Simulation summary

- fluorite-type platinum dialuminide (space group Fm3̄m, cubic), +2.4% uniaxial strain along [111]: TPSS mean atomic volume 17.4 Å^3/atom; vs experiment: unstrained PtAl2 (Fm-3m): volume 17.20 Å³/atom (diffraction)
- zinc-blende InP (space group F-43m): DFT-LDA mean atomic volume 24.7 Å^3/atom; vs experiment: volume 25.27 Å³/atom (diffraction)
- NiPt₅Fe₂ (space group I4/mmm, tetragonal): r2SCAN+rVV10 mean atomic volume 14.0 Å^3/atom
- ordered In₀.₂Ga₀.₈P₀.₆As₀.₄ (space group I4̄m2, tetragonal): DFT-LDA mean atomic volume 21.6 Å^3/atom
- ordered Zr₀.₅Ti₀.₅GeSi (space group C2/m, monoclinic): PET-OMAD-S (machine-learned potential) mean atomic volume 16.0 Å^3/atom
- Hf₆C₂O (space group P3̄1m, trigonal): MS-B86bl mean atomic volume 15.7 Å^3/atom
- AlSiCN (space group P3m1, trigonal): DFT-LDA mean atomic volume 10.3 Å^3/atom
- HfZr5N6 (space group P4/mmm): PET-OMat-S (machine-learned potential) mean atomic volume 12.1 Å^3/atom
- FeCo₂Ga (space group Fm3̄m, cubic), +1.6% biaxial strain in the (001) plane: mBEEF mean atomic volume 11.5 Å^3/atom; vs experiment: unstrained FeCo2Ga (Fm-3m): volume 11.80 Å³/atom (diffraction)
- AuPd4 (space group I4/mmm): DFT-LDA mean atomic volume 14.7 Å^3/atom
- PdTeSe (space group P3m1, trigonal): HSE06 hybrid DFT mean atomic volume 22.0 Å^3/atom
- ZrOsIrAl (space group F4̄3m, cubic): WC mean atomic volume 15.5 Å^3/atom
- BeTe (beryllium telluride) (space group F4̄3m, cubic), -1.5% uniaxial strain along [110]: HSE06 hybrid DFT mean atomic volume 22.1 Å^3/atom
- OsSe2 (space group Pa-3): GGA-PBEsol mean atomic volume 17.5 Å^3/atom; vs experiment: volume 17.52 Å³/atom (diffraction)
- MgPbSn₄Se₃S₃ (space group P2/m, monoclinic): vdW-DF2 mean atomic volume 28.7 Å^3/atom
- Tl2SbBi (space group I-42d): HSE06 hybrid DFT mean atomic volume 38.9 Å^3/atom
- AuCu (space group Pmmn, orthorhombic): vdW-DF3-opt2 mean atomic volume 14.6 Å^3/atom; vs experiment: AuCu (P4/mmm): volume 14.39 Å³/atom (diffraction)
- ordered BaMnSn₀.₇₅Ge₀.₂₅ (space group I4mm, tetragonal): MACE-MPA-0 (machine-learned potential) (remark: not the ground state) mean atomic volume 29.8 Å^3/atom
- ScRhCuAu (space group Pmmm): r2SCAN meta-GGA mean atomic volume 15.2 Å^3/atom
- CuAgZn2 (space group Fm-3m): AM05 mean atomic volume 13.8 Å^3/atom
- CaAg₂SiSe₃S (space group P1, triclinic): HSE06 hybrid DFT mean atomic volume 24.6 Å^3/atom
- tetragonal diplatinum silicide, +2% uniaxial strain along [001]: rMS-RPBEl mean atomic volume 15.4 Å^3/atom; vs experiment: unstrained Pt2Si (I4/mmm): volume 15.49 Å³/atom (diffraction)
- Nb₃Mo₃AgAl (space group R3, rhombohedral): r2SCAN meta-GGA mean atomic volume 16.5 Å^3/atom
- MgZn₂Te₃ (space group Imm2, orthorhombic): AM05 mean atomic volume 30.0 Å^3/atom